Simulation summary

Calculations on chalcopyrite copper indium telluride (001) on tetragonal InGaSb2 (001) [zincblende (100)], fit 3 with r2SCAN+rVV10 yield an ideal work of separation of 1.37 J m⁻². Calculations on tetragonal GaCoMn2C [P4/mmm] with r2SCAN with spin–orbit coupling yield a Mn orbital magnetic moment (spin quantization axis along c) of 0.012 Bohr magnetons, a Ga orbital magnetic moment (spin quantization axis along c) of -0.002 Bohr magnetons, a mL(Mn) with spins along the a direction of 0.014 Bohr magnetons and a mL(Ga) with spins along the a direction of -0.002 Bohr magnetons. With DFT-r2SCAN, we obtain for tetragonal IrRuCaC2 [I-4m2] an electric field gradient (EFG) Vzz at iridium nuclei of 30.2 ×10²¹ V/m², an asymmetry parameter η of the Ir EFG tensor of 0.00, an absolute value of the nuclear quadrupole coupling constant of iridium of 595 MHz and a frequency of the uppermost Ir NQR line of 298 MHz. With DD-RSH-CAM, we obtain for Cl replacing S (ClS) in orthorhombic TiBa2S4 [Pnma] (Wyckoff 4c, x = 0.02, y = 0.25, z = 0.91) (remark: further charges may be stable) a (+/0) CTL below the CBM of 1.27 eV. With GW (G0W0@r2SCAN), we obtain for monoclinic Cu2SiSe3 [Cc] a theoretical band gap of 1.36 eV. Calculations on tetragonal tantalum phosphide (001) on monoclinic Ta2Se3 (10-1) with r2SCAN+rVV10 (remark: the work of separation and contact potential missed their lab checks) yield a work of separation W_sep of 0.83 J m⁻² and a contact potential difference Φ(TaP) − Φ(Ta2Se3) of -0.19 eV. Calculations on orthorhombic Pt2Ni5Cr [Pbam] with DFT-r2SCAN yield a net magnetization of 0.49 μB/atom. With DFT-r2SCAN, we obtain for the 197Au Mössbauer spectrum of CoAuSe2 [P63/mmc] a ΔEQ(Au) of -4.34 mm/s, an electric field gradient (EFG) Vzz at gold nuclei of -40.9 ×10²¹ V/m² and an asymmetry parameter η of the Au EFG tensor of 0.00. Calculations on an O vacancy (Vac_O) in rhombohedral Na3VO4·3H2O [R3] (Wyckoff site 3a, (x, y, z) = (0, 0, 0.81), atomic chemical potentials minimizing the defect formation energy) with r2SCAN with HSE06 band edges (remark: further charges may be stable) yield a formation energy with the Fermi level at midgap of 2.21 eV. Calculations on trigonal BiLiRbF6 [P-31c] with DFT-r2SCAN yield an electron effective mass of 9.40 m0. Calculations on platinum (110)/monolayer bismuth telluride with r2SCAN+rVV10 with HSE06 band edges (remark: the sheet didn't stay whole; this method failed a lab check: a barrier's change between two contacts, against spectra) yield an n-type SBH of -0.575 eV and a p-type SBH of 1.013 eV. Calculations on Ruddlesden-Popper TiSr2O4 [I4/mmm] (r2SCAN-optimized structure) with G0W0@HSE06 yield a theoretical band gap of 4.15 eV. As measured, it has a band gap of 3.52 eV (powder, 295 K, diffuse reflectance). Calculations on trigonal Ga2Pd2SrBa [P-3m1] with DFT-r2SCAN yield a daylight transmittance of a 10 nm film of 45 %. With DFT-r2SCAN, we obtain for Ca2CuAuP2 [P-6m2] an electric field gradient (EFG) Vzz at gold nuclei of 60.5 ×10²¹ V/m², an asymmetry parameter η of the Au EFG tensor of 0.00, an absolute value of the nuclear quadrupole coupling constant of gold of 800 MHz and a frequency of the uppermost Au NQR line of 400 MHz. With HSE06 with spin–orbit coupling, we obtain for holes in rhombohedral SnCaO3 [R-3] a S (600 K, doping 1e+18 cm⁻³) of 884 μV/K, a S (600 K, doping 1e+19 cm⁻³) of 685 μV/K, a S (600 K, doping 1e+20 cm⁻³) of 487 μV/K and a S (600 K, doping 1e+21 cm⁻³) of 288 μV/K. Calculations on orthorhombic CaGeS2 [Pmc2_1] with DFT-r2SCAN yield a polaron mass for holes of 0.71 m0. Calculations on a native Zn interstitial (Zn_i) in LiNbO3-type TiZnO3 [R3c] (under the most favorable growth conditions for the defect) with r2SCAN with HSE06 band edges (remark: further charges may be stable) yield a formation energy with the Fermi level at midgap of 0.16 eV. Calculations on a W-on-Zn antisite defect (WZn) in monoclinic WZn2O4 [C2/c] with r2SCAN with HSE06 band edges yield a (3+/2+) CTL above the VBM of 0.13 eV, a (2+/+) CTL above the VBM of 0.58 eV and a (+/0) CTL above the VBM of 0.66 eV. Calculations on the 193Ir Mössbauer spectrum of tetragonal ZnIr2Ge [P4/mmm] with DFT-r2SCAN yield a ΔEQ(Ir) of -0.08 mm/s, an electric field gradient (EFG) Vzz at iridium nuclei of -0.49 ×10²¹ V/m² and an asymmetry parameter η of the Ir EFG tensor of 0.00. With DFT-r2SCAN, we obtain for orthorhombic Al2HgMg3Y2Gd [Amm2] an electric field gradient (EFG) Vzz at mercury nuclei of -9.17 ×10²¹ V/m², an asymmetry parameter η of the Hg EFG tensor of 0.03, an absolute value of the nuclear quadrupole coupling constant of mercury of 85.8 MHz and a frequency of the uppermost Hg NQR line of 42.9 MHz. Calculations on V on Ga's site in Sr2LaGaO5 [Fmmm] with r2SCAN with HSE06 band edges yield a zero-phonon line (ZPL) for hole capture at q = +1 of 2.52 eV, a reorganisation energy λ for hole capture by a centre of charge +1 of 1.15 eV, a mean phonon energy Eph for capture of a hole by the +1 charge state of 74 meV, a lower bound on the electron–phonon coupling strength (Huang–Rhys S) for hole capture at defect charge +1 of 15.7, a classical barrier ΔEb for non-radiative hole capture in the +1 charge state of 0.40 eV and a peak photon energy emitted if hole capture by the +1 charge state is radiative of 1.36 eV. Calculations on tetragonal Sn2Co4Mn2C [I4/mmm] with r2SCAN with spin–orbit coupling yield a Mn orbital magnetic moment (spin quantization axis along c) of 0.018 Bohr magnetons, a C orbital magnetic moment (spin quantization axis along c) of 0.006 Bohr magnetons and a mL(Mn) with spins along the a direction of 0.014 Bohr magnetons. Calculations on the 197Au Mössbauer spectrum of FrAuPuSe3 [Cmcm] with r2SCAN+rVV10 yield a ΔEQ(Au) of -1.23 mm/s, an electric field gradient (EFG) Vzz at gold nuclei of -11.5 ×10²¹ V/m² and an asymmetry parameter η of the Au EFG tensor of 0.12. With DFT-HSE06, we obtain for a Pb-on-Se antisite defect (PbSe) in rock salt PbSe [Fm-3m] a (+/0) CTL above the VBM of 0.36 eV, a (+/0) CTL below the CBM of 0.36 eV, a (0/2-) CTL above the VBM of 0.50 eV and a (0/2-) CTL below the CBM of 0.22 eV.